When Hf4S5Te3 in Pm (+1.6% uniaxial strain along [100]) is calculated with r2SCAN+D3(BJ), the lattice constant a is 6.578 Å, the lattice constant b is 3.749 Å, the lattice constant c is 12.76 Å, the density is 6.642 g/cm³, the mean distance to the nearest neighbour is 2.623 Å and the shortest distance from Te to its first shell of neighbours is 2.881 Å.
We ran r2SCAN on weberite-type La3TaO7 in Cmcm (-2% uniaxial strain along [010]) and found that its lattice constant a is 11.28 Å, its lattice constant b is 7.428 Å, its lattice constant c is 7.783 Å, its density is 7.230 g/cm³, its mean distance to the nearest neighbour is 2.153 Å and its shortest distance from Ta to its first shell of neighbours is 1.988 Å.
When Ba2Br5 in Ibam (-0.75% biaxial strain in the (001) plane) is calculated with r2SCAN, the lattice constant a is 8.598 Å, the lattice constant b is 16.90 Å, the lattice constant c is 6.317 Å, the density is 4.879 g/cm³, the mean distance to the nearest neighbour is 3.226 Å and the shortest distance from Br to its first shell of neighbours is 3.159 Å.
When cotunnite (PbCl2) in Pnma (at 2 GPa) is calculated with r2SCAN, the lattice constant a is 7.479 Å, the lattice constant b is 4.489 Å, the lattice constant c is 8.968 Å, the density is 6.135 g/cm³, the mean distance to the nearest neighbour is 2.875 Å and the shortest distance from Pb to its first shell of neighbours is 2.874 Å. In experiments on PbCl2 (Pnma), a = 7.605 Å (compiled crystal data, on the paper's own axes). In experiments on PbCl2 (Pnma) at ambient pressure, the density is 5.872 g/cm³ (323 K).